Calculated properties

Task: estimate the HSE06@PBE result for rhombohedral Ba2LaSbO6 [R-3, #148] (remark: doubtful: the k-points may have missed a band edge, or a crossing of bands).
Answer: computed smallest direct gap 6.049 eV

Task: estimate the LDA result for trigonal magnesium tin nitride [P3m1, #156].
Answer: formation energy -0.49 eV per atom

Task: estimate the PBE+D3(BJ) result for cubic potassium silver thallium fluoride (K2AgTlF6) [Fm-3m, #225].
Answer: computed band gap 0.32 eV

Q: What does LDA give for orthorhombic intermetallic NbW5 [Cmmm, #65]?
A: The volume is 15.7 Å³ per atom.

Task: estimate the r2SCAN result for orthorhombic intermetallic Zr2W [Cmmm, #65] (remark: doubtful: it includes the strain energy of another functional's geometry).
Answer: formation energy 0.21 eV per atom

Q: What does LDA give for hexagonal lutetium ruthenium boride (LuRu3B2) [P6/mmm, #191] ((0001) biaxial strain, ε = -1.5%)?
A: The density of states within about 0.2 eV of the Fermi level is 0.602 states/eV per atom.

Q: What does PET-OMat-S (machine-learned potential) give for Ti3VO8 [P-4m2] (+0.8% uniaxial strain along [001])?
A: The volume is 11.7 Å³ per atom.

Task: estimate the PBEsol result for alpha-lithium aluminium oxide ((0001) biaxial strain, ε = -1.2%).
Answer: strain normal to the (0001) plane 0.296 %

Q: What does PBE+D3(BJ) give for monoclinic gold indium chloride (AuInCl4) [C2/m, #12]?
A: The mean distance from the Au site to its 6 nearest neighbours is 2.790 Å.

Task: estimate the PBE+U result for monoclinic holmium vanadium iron oxide (Ho2VFeO6) [P2_1/c, #14].
Answer: lattice constant a 5.304 Å, lattice constant b 5.646 Å, lattice constant c 9.318 Å and β of the conventional cell 124.5 °

Q: What does PBE give for trigonal Pb2SbBr [P3m1, #156]?
A: The computed smallest direct gap is 0.684 eV.

Q: What does LDA (VWN) give for orthorhombic intermetallic Cu2AuAg [Pmm2, #25]?
A: The density of states within about 0.2 eV of the Fermi level is 0.283 states/eV per atom.

Task: estimate the PBE result for hexagonal yttrium cobalt boride (YCo4B) [P6/mmm, #191] (ferromagnetic).
Answer: volume 12.4 Å³ per atom
As measured, YCo4B (P6/mmm) has a volume of 12.54 Å³/atom (diffraction).

Q: What does PBE give for brookite titanium(IV) oxide ((100) biaxial strain, ε = +3%)?
A: The computed smallest direct gap is 2.604 eV.
Experimentally, unstrained TiO2 (brookite, Pbca) has a band gap of 3.0 eV.

Q: What does HSE06 give for an ultrathin sheet of vanadium oxymonochloride?
A: The largest spin moment on one atom is 1.880 μB.

Q: What does PBE give for tetragonal hafnium zirconate [P-4m2, #115] ((001) biaxial strain, ε = -2%)?
A: The computed smallest direct gap is 4.511 eV.